{"formula": "tungsten(IV) selenide", "case": "2D form, in-plane εxx = εyy = -0.5%", "xc": "HSE03", "calculated band gap [eV]": 1.91}
{"formula": "Mg10TlGa", "sg": "C2", "xc": "PET-MAD-S 1.6 (machine-learned potential)", "shear modulus (Hill average) [GPa]": 17.30, "Young's modulus (Hill average) [GPa]": 44.97, "Poisson's ratio (Hill average)": 0.300, "longitudinal speed of sound in a polycrystal [km/s]": 4.321, "transverse speed of sound in a polycrystal [km/s]": 2.311, "elastic Debye temperature [K]": 273.9}
{"formula": "A15 Ta3Ge", "xc": "DFT (PBEsol)", "volume [Å³ per atom]": 16.7}
{"formula": "tetragonal indium orthovanadate", "sg": "I41/a, no. 88", "case": "uniaxial [110] strain of +1.5%, laterally clamped", "xc": "DFT (PBEsol)", "mean electron effective mass [electron masses]": 1.12}
{"formula": "tetragonal KCuO", "sg": "I4/mmm, no. 139", "case": "with the lattice vectors of RbCuO", "xc": "RPBE", "remark": "doubtful", "hole mass (harmonic mean over directions) [m_e]": 5.091}
{"formula": "triclinic sodium manganese(III) oxide", "sg": "P-1, no. 2", "case": "-3.6% (001) biaxial strain", "xc": "PBE+U", "largest spin moment on one atom [μB]": 3.748, "experiment": "unstrained NaMnO2 (P-1): ordered moment = 2.92 μB (for Mn, neutron powder diffraction)"}
{"formula": "rhombohedral ordered AlAs0.5Sb0.5", "sg": "R3m, no. 160", "case": "+0.75% (0001) biaxial strain", "xc": "DFT (r2SCAN)", "volume [Å³ per atom]": 26.4}
{"formula": "HfTaNbC3", "sg": "I4mm", "xc": "DFT-LDA", "volume [Å³ per atom]": 11.1}
{"formula": "rhombohedral Zn2SnGeO6", "sg": "R3, no. 146", "case": "+1.5% (0001) biaxial strain", "xc": "DFT (r2SCAN)", "calculated smallest direct gap [eV]": 2.449}
{"formula": "Gd2GaSbO7", "sg": "Imma", "xc": "PBE+U", "volume [Å³ per atom]": 12.8}
{"formula": "hexagonal Y2Co12As7", "sg": "P-6, no. 174", "xc": "DFT (PBE)", "volume [Å³ per atom]": 13.4}
{"formula": "monoclinic Cd6HgSeTe6", "sg": "Cm, no. 8", "xc": "PET-OMAD-S (machine-learned potential)", "remark": "without LO-TO splitting", "highest zone-center phonon frequency [cm⁻¹]": 174}
{"formula": "antiperovskite Gd3AlC", "case": "+0.5% (001) biaxial strain", "xc": "DFT-LDA", "density of states within about 0.2 eV of the Fermi level [states/eV per atom]": 0.526, "spin polarisation near the Fermi level [%]": -18.22, "largest spin moment on one atom [μB]": 6.953}
{"formula": "rhombohedral In2GaAlO6", "sg": "R3, no. 146", "xc": "SevenNet-0+D3(BJ) (machine-learned potential)", "lowest optical phonon at the zone centre (negative if imaginary) [cm⁻¹]": 130.2}
{"formula": "cubic CaTiO3", "sg": "Pm-3m", "case": "started as Cmmm", "xc": "DFT (PBE)", "volume [Å³ per atom]": 11.7, "experiment": "CaTiO3 (Pnma): volume = 11.17 Å³/atom (diffraction)"}
{"formula": "B2 AlRh", "xc": "MACE-MPA-0 (machine-learned potential)", "bulk modulus [GPa]": 204}